DFT results

## VP₂ (C2/m, #12)
r²SCAN results
cell volume per atom: 14 Å3/atom

## FrPtH₂ (Cmcm, #63)
OFR2 results
cell volume per atom: 22 Å3/atom

## AuCuHgSnS₄ (I4̄, #82)
AM05 results
cell volume per atom: 22 Å3/atom

## ZrNbSb (I4/mmm, #139)
optB88-vdW results
cell volume per atom: 21 Å3/atom

## Ba₂CuO₃ (Immm, #71)
HISS results
cell volume per atom: 17 Å3/atom

## CsLiGeF₆ (P312, #149)
PBEsol+D3(BJ) results
cell volume per atom: 16 Å3/atom

## 10H-SiC (P3m1, #156), -1% uniaxial deformation along [0001]
GGA-PBEsol results
cell volume per atom: 10 Å3/atom
experimental value: unstrained SiC (P3m1): volume = 10.34 Å³/atom (diffraction)

## ScPtCuIn (F4̄3m, #216)
GGA-PBEsol results
cell volume per atom: 17 Å3/atom

## Ta₅WN₆ (P6̄, #174)
N12 results
cell volume per atom: 11 Å3/atom

## SrAl₂S₄ (I422, #97)
r²SCAN results
cell volume per atom: 24 Å3/atom

## MgCd4S2Se3 (R3m)
PET-MAD-S 1.6+D3(BJ) (machine-learned potential) results
cell volume per atom: 26 Å3/atom

## 1T-PdS₂ (P3̄m1, #164)
rVV10 results
cell volume per atom: 18 Å3/atom
experimental value: PdS2 (Pbca): volume = 18.99 Å³/atom (diffraction)

## CdHg₄Zn₃Se₈ (R3m, #160)
GGA-PBEsol results
cell volume per atom: 26 Å3/atom

## Sc3GaN (Pm-3m)
PET-OMAD-S (machine-learned potential) results
cell volume per atom: 16 Å3/atom

## ZnSe (P6422)
PET-MAD-S 1.6 (machine-learned potential) results
cell volume per atom: 21 Å3/atom
experimental value: ZnSe (F-43m): volume = 22.76 Å³/atom (diffraction)

## V₃Re₅ (P4/mmm, #123)
PET-OMat-S (machine-learned potential) results
cell volume per atom: 14 Å3/atom

## Tl₂SnPbSe₃ (Cm, #8)
PET-MAD-S 1.6 (machine-learned potential) results
cell volume per atom: 31 Å3/atom

## MoSSe (Cm, #8)
LDA results
cell volume per atom: 18 Å3/atom

## BaIn₂ (P6₃/mmc, #194)
HSEsol+SOC results
cell volume per atom: 31 Å3/atom

## HfZrO₄ (P4̄m2, #115)
r²SCAN results
cell volume per atom: 11 Å3/atom

## InAl₄BP₆ (P3m1, #156)
SevenNet-0 (machine-learned potential) results
cell volume per atom: 20 Å3/atom

## Hg8S3SeTe4 (P3m1)
Stillinger-Weber (force field) results
cell volume per atom: 29 Å3/atom

## Zr₂V₂C₃Si (Imm2, #44)
GGA-PBEsol results
cell volume per atom: 12 Å3/atom

## Ti₃Pt₃Ge₂C (I4̄m2, #119)
r2SCAN+rVV10 results
cell volume per atom: 16 Å3/atom